| compound | symmetry | system | theory | remark | result | expt. |
|---|---|---|---|---|---|---|
| FeGeO₃ | P1 | - | r2SCAN+U | - | formation energy -1.76 eV/atom | - |
| AgVMoTeO8 | P21/c | - | HSE | - | calculated electronic band gap 3.12 eV | - |
| Pd₉La₈Se₁₂ | I4̄2d | (001) face | r²SCAN | - | surface formation energy 0.54 J m⁻² | - |
| zinc-blende BP | F4̄3m | (110) face, slab: large | the study of adsorption in HSE06+D4 (starting from r2SCAN's structures) | - | hydrogen adsorption energy E_ads at the HSE06-D4 level -0.33 eV | - |
| CoFeMnSi | F4̄3m | - | r²SCAN | - | modulus of elasticity in shear 133 GPa; tensile modulus 335 GPa | - |
| ZrSiS | P4/nmm | (001) face, slab: large | RPBE | - | ΔE_ads(CO) at the RPBE level -0.07 eV | - |
| Ag₃AsO₄ | P4̄3n | - | HSE | - | formation energy -0.68 eV/atom | formation enthalpy -634.6 kJ/mol |
| Ni₃Y₄Ge | Pmm2 | - | r²SCAN | - | net magnetization 0.00 μB/atom | - |
| Ba2C3 | C2/m | (11-1) surface | r2SCAN+rVV10 | - | surface formation energy 0.68 J m⁻² | - |
| Gd₂KH₂S₂ | I4/mmm | - | r²SCAN | - | formation energy -1.45 eV/atom | - |
| SrTaO3 | Pnma | (121) surface | r²SCAN | - | surface formation energy 1.33 J m⁻² | - |
| CeNbO4 | C2/c | - | r²SCAN | the magnetic order is undecided | net magnetization 0.17 μB/atom | - |
| Sc3Ni6Si2 | Im-3m | - | r²SCAN | - | mass density 6.05 g/cm³; signed distance to the hull of all other phases (positive above) 15 meV/atom; cohesive energy 5.17 eV/atom; total DOS at the Fermi energy 0.38 per eV per atom | - |
| CaYScTiO6 | Pc | - | r²SCAN | - | bulk modulus B_0 183 GPa | - |
| ordered Rb₀.₅Li₀.₅MgI₃ | P3̄1m | - | r2SCAN+rVV10 | - | bulk modulus B_0 14 GPa | - |
| Sn₃Ca₄Sr₅Na₂O₄ | Cmmm | - | r2SCAN+rVV10 | - | formation energy -1.73 eV/atom | - |
| La₄TlKO₄Te₃ | C2/m | - | r²SCAN | - | mass density 6.29 g/cm³; signed distance to the hull of all other phases (positive above) 31 meV/atom; cohesive energy 5.53 eV/atom | - |
| CoMn₄CSb₄ | I4/m | - | r²SCAN | - | largest atom-resolved magnetic moment 3.19 Bohr magnetons; net magnetization 0.89 T; magnitude of the spin polarization at the Fermi level 13 %; magnetic energy difference ΔE = E_other − E_FM (lowest-energy other order) 15 meV per magnetic atom | - |
| CuNd₂KS₄ | Cmcm | (011) face | r²SCAN | - | surface formation energy 0.63 J m⁻² | - |
| TbCsTeCl₂ | Pnma | - | HSEsol | 4f moments left out | net magnetization 0.00 μB/atom | - |
| In₂CdSiP₄ | I4̄2m | - | r2SCAN+rVV10 | - | mass density 4.42 g/cm³; signed distance to the hull of all other phases (positive above) 5 meV/atom; cohesive energy 3.51 eV/atom | - |
| AuLaI₂ | C2/m | - | r2SCAN+rVV10 | - | mass density 7.46 g/cm³; signed distance to the hull of all other phases (positive above) 174 meV/atom; cohesive energy 4.00 eV/atom | - |
| MoZrSc₂N₄ | P2/c | (101̄) face | r²SCAN | - | E_vac − E_F 2.37 eV | - |
| HfNiCu2 | Pmmn | - | r²SCAN | - | formation energy -0.26 eV/atom | - |
| Ta₂Mg₉Li₄O₁₆ | R3̄m | - | r²SCAN | - | bulk modulus B_0 124 GPa | - |
| CuAsSe | Pbcn | - | r2SCAN+rVV10 | - | modulus of elasticity in shear 29 GPa; tensile modulus 76 GPa | - |
| Cu4Mo5O17 | P-1 | - | r²SCAN | - | depth of the in-gap state of the self-trapped hole 0.17 eV; E_ST (hole) 0.03 eV | - |
| Zn₂Be₃Ni | R3̄m | (0001) face | RPBE | - | energy of chlorine adsorption with the revised Perdew–Burke–Ernzerhof (RPBE) functional -1.72 eV; ΔE_ads(OH) at the RPBE level -1.83 eV; ΔE_Cl* − ΔE_OH* from RPBE 0.11 eV | - |
| ScMg₂SbN₄ | P2/c | Zn(Sc) center | the study of a defect in HSE06 (with r2SCAN+rVV10's lattice and size correction) | - | depth of the defect donor level from the conduction band edge (HSE06 hybrid functional) 3.62 eV; HSE06 acceptor ionisation energy of the defect, measured from the top of the valence band 0.19 eV; deepest defect level from the nearest band edge (HSE06) 0.19 eV | - |
| (COS)(CO2)5 | P21 | - | r2SCAN+rVV10 | - | net magnetization 0.00 μB/atom | - |
| Ni₂HoB₂ | C2/c | - | r²SCAN | - | atomic volume 11.8 Å³ per atom | volume 12.08 Å³/atom (diffraction) |
| AgCu2TaTe4 | P-42m | (001) surface | r²SCAN | - | ionisation energy 4.44 eV | - |